Calculated properties

[GGA-PBEsol] orthorhombic VTiSi4 (vanadium titanium silicide) (space group #22): formation energy = -0.62 eV/atom
[PET-MAD-S 1.6 (machine-learned potential)] A15 Nb3Pb: formation energy = 0.02 eV/atom; vs experiment: formation enthalpy -41.6 kJ/mol (high-temperature direct synthesis calorimetry)
[PET-OMat-S (machine-learned potential)] MgHgS2 (space group P-4m2): formation energy = -0.77 eV/atom
[PET-OMat-S (machine-learned potential)] tetragonal ordered AlAs0.5Sb0.5 (space group #115): formation energy = -0.28 eV/atom
[GGA-PBEsol] L21 HfPd2Ga: formation energy = -0.76 eV/atom
[r²SCAN] tetragonal HfZrCSi (space group #123): formation energy = -0.50 eV/atom
[TPSS] zinc-blende ZnSe (remark: doubtful: it includes the strain energy of another functional's geometry): formation energy = -0.68 eV/atom; vs experiment: formation enthalpy -163 kJ/mol
[LDA] WMoGeSi (space group Pmm2): formation energy = -0.12 eV/atom
[GGA-PBEsol] tetragonal Sc2InN3 (scandium indium nitride) (space group #139): formation energy = -1.32 eV/atom
[LDA] VNb2CN2 (space group I4/mmm) (remark: doubtful: it includes the strain energy of another functional's geometry): formation energy = -1.26 eV/atom
[RPBE] CsCl-type IrAl: formation energy = -0.94 eV/atom; vs experiment: formation enthalpy -185 kJ/mol, or -0.961 eV per atom (give or take 0.018, by direct synthesis calorimetry)
[LDA] Ta3InC (space group Pm-3m): formation energy = -0.07 eV/atom